* MoPt₂Si₃ [Pmc2₁], substitutional gold on the platinum site (5-fold site), 1 in every 8 substituted: PBE energy of substitution 1.61 eV
* Ni2MnIn [Fm-3m]: MACE-MPA-0 (machine-learned potential) V/N 14.0 Å^3/atom [measured: volume 14.01 Å³/atom (diffraction)]
* Li2HfO3 [C2/m], (100) surface, 9.3 Å film: LDA calculated direct band gap 4.725 eV
* SrCu2Sb2 [P4/nmm], neutral Sb vacancy (4-fold site), 30-atom cell, from the pure elements: r2SCAN (remark: doubtful: it includes the strain energy of another functional's geometry) formation energy E_f 0.39 eV
* NiFe [P4/mmm]: PBEsol mean density of states in a window of roughly ±0.2 eV centred on E_F 1.129 states/eV per atom, spin polarisation near the Fermi level -45.34 %, largest single-site spin moment (m_max) 2.335 μ_B [measured: Fe0.5Ni0.5 (alloy, Fm-3m): ordered moment 2.54 μB (single crystal, for Fe, 300 K, disordered, neutron scattering)]
* ZrCl₄ [P2/c]: SevenNet-l3i5+D3(BJ) (machine-learned potential) ΔH_f -1.90 eV atom⁻¹ [measured: formation enthalpy -980.52 kJ/mol, or -2.0325 eV/atom (polycrystal, 298.15 K, chlorination calorimetry)]
* Zr2SnGeSi2N8 [Pm]: MACE-MPA-0+D3(BJ) (machine-learned potential) highest zone-center phonon frequency of the computed cell 794.7 cm^-1
* HfTiSi₄(010) [Amm2], t_film = 3.6 Å: vdW-DF-C09 workfunction 4.48 eV
* BeFeCoSi [F-43m], (110) surface, 5.6 Å film: PBE (remark: doubtful) workfunction 4.57 eV
* In₆Se₃Te₂S [Cm]: r2SCAN+D4 ΔH_f -0.60 eV atom⁻¹
* HfTiN₂ [P4/mmm]: r2SCAN+rVV10 mean density of states in a window of roughly ±0.2 eV centred on E_F 0.368 states/eV per atom, Fermi velocity averaged over the Fermi surface 8.056 10⁵ m/s
* CdMgW2O8 [P2]: LDA V/N 11.4 Å^3/atom
* PtPdSe₂Te₂, nanosheet: MS2 (remark: doubtful) electron affinity χ 3.79 eV
* InAl₅ [C2/m]: PBE cell parameter a 5.113 Å, lattice parameter b 8.897 Å, c-axis lattice parameter 5.077 Å, crystal density 3.764 g/cm3, mean nearest-neighbour distance 2.891 Å, lattice angle β of the conventional cell 107.4 degrees
* ZrSnS₄ [P2/m], nanosheet, 3L: PBE+D3(BJ) cleavage energy 0.37 J/m2
* FeSi-type RuSi [P2₁3], substitutional gallium on the silicon site, 1 in every 16 substituted: MACE-MPA-0 (machine-learned potential) energy of substitution 0.69 eV
* GaAl₂PAs₂ [Imm2]: HSE06@PBE calculated electronic band gap 2.16 eV
* Ge-I(311), H-capped slab of thickness 8.7 Å: PBE E_surf with the bulk solid and H₂ molecules as reference states 0.519 J/m2
* MgZnF4 [I41md]: PBEsol crystal density 4.064 g/cm3, mean nearest-neighbour distance 2.000 Å, cell parameter a 6.610 Å, c-axis lattice parameter 6.197 Å, average bond length from Mg to its 6 closest atoms 1.997 Å, average bond length from Zn to its 6 closest atoms 2.037 Å
* Cu, slab model of the (001) surface, ~11 Å thick, outermost Cu replaced by Ir: PBE workfunction 5.63 eV
* TaWS₃Te [P3m1]: LDA (remark: doubtful) mean density of states in a window of roughly ±0.4 eV centred on E_F 0.391 states/eV per atom
* GeSb₂Te₄, neutral vacancy on the antimony sublattice (site 1 of 2) in a sheet, 28-atom supercell, elemental reference states: MACE-MPA-0 (machine-learned potential) formation energy E_f 0.73 eV
* In2SeS [R3m], sheet, 4 layers: PBE+D3(BJ) electron effective mass m* 0.17 m₀
* In₂GaP₃ [P3m1]: r2SCAN ΔH_f -0.39 eV atom⁻¹
* TaW5Nb2C6 [Pm]: PBEsol crystal density 14.08 g/cm3, mean nearest-neighbour distance 2.147 Å, cell parameter a 5.250 Å, lattice parameter b 3.033 Å, c-axis lattice parameter 10.21 Å, lattice angle β of the conventional cell 99.83 degrees
* NiCuAl₃ [P3̄m1]: PBEsol (remark: without LO-TO splitting) highest optical phonon frequency at Γ 382 cm^-1
* TiSiO₄ [Pnc2], neutral vacancy on the titanium sublattice, cell size N_atoms = 24: r2SCAN total spin moment m_s of the cell 4 μ_B, largest single-site spin moment (m_max) 0.671 μ_B
* Mo₂WVS₈ [Pmm2]: r2SCAN+D3(BJ) ΔH_f -1.03 eV atom⁻¹
* α-Sr2VO4 [I4/mmm], (001) surface, 6.3 Å film: r2SCAN total magnetic moment per atom 0.14 Bohr magnetons per atom
* Ta, slab model of the (110) surface, ~9 Å thick, outermost Ta replaced by Nb: MS2 mean density of states in a window of roughly ±0.2 eV centred on E_F 1.223 states/eV per atom
* CdHgS2 [R3m], (11-20) surface, 6.2 Å film: PBEsol mean nearest-neighbour distance 2.472 Å, slab thickness d between the centres of the outermost atoms 4.473 Å, separation of the closest pair of atoms 2.440 Å
* Ga2SeS [P3m1], sheet, 2 layers: LDA VBM depth below vacuum 5.55 eV